{"formula": "ordered Mg0.5Cd0.5CuO2", "sg": "Pm", "xc": "r2SCAN", "heat of formation [eV atom⁻¹]": -1.26}
{"formula": "ZrWTaC3", "sg": "P3m1", "xc": "PET-OMAD-S (machine-learned potential)", "stiffness matrix element C44 [GPa]": 210.6, "ν (Hill average)": 0.266, "polycrystalline P-wave velocity [km s⁻¹]": 6.477, "transverse acoustic velocity v_T in polycrystalline form [km s⁻¹]": 3.655, "θ_D from the mean sound velocity [K]": 541.3}
{"formula": "ZrPtSi4", "sg": "Amm2", "xc": "PBEsol", "heat of formation [eV atom⁻¹]": -0.37}
{"formula": "ordered Sn0.5Ge0.5S1.5Se0.5", "sg": "P1", "case": "under biaxial strain of +3% in the (001) plane", "xc": "r2SCAN", "a-axis length [Å]": 6.011, "b lattice parameter [Å]": 6.123, "cell length c [Å]": 6.231, "theoretical density [g/cm³]": 3.593, "mean distance to the closest neighbouring atom [Å]": 2.280, "smallest first-neighbour distance of selenium [Å]": 2.357}
{"formula": "Pd3Cu3Si2", "sg": "Pmmm", "xc": "PBE", "DOS near E_F (about ±0.2 eV) [states/eV per atom]": 0.531}
{"formula": "ordered InP0.25As0.25Sb0.5", "sg": "R3m", "case": "under biaxial strain of -1.5% in the (0001) plane", "xc": "PBE", "cell volume per atom [Å³ per atom]": 31.5}
{"formula": "MoO2", "case": "2D slab", "xc": "rSCAN", "calculated lowest direct band-gap energy E_dir [eV]": 1.987}
{"formula": "GaAlP2", "sg": "P3m1", "case": "-1% uniaxial strain along [11-20]", "xc": "PBEsol", "cell volume per atom [Å³ per atom]": 20.2}
{"formula": "Y6ScAlN8", "sg": "C2/m", "xc": "mBJ", "remark": "doubtful", "electron effective mass [m_e]": 0.32}
{"formula": "4H-Si", "sg": "P63/mmc", "case": "under biaxial strain of +2% in the (11-20) plane", "xc": "PBE", "electron effective mass [m_e]": 0.33, "measured": "unstrained Si (Fd-3m): electron mass = 0.26 mₑ (a conductivity mass)"}
{"formula": "ordered Hf0.25Ti0.75Si0.5Ge0.5", "sg": "Pm", "case": "-2.4% uniaxial deformation along [100]", "xc": "r2SCAN", "cell volume per atom [Å³ per atom]": 15.8}
{"formula": "CsAg3O2", "sg": "P-3m1", "xc": "PBE", "remark": "without LO-TO splitting", "maximum zone-center phonon frequency (no LO-TO splitting) [cm^-1]": 495}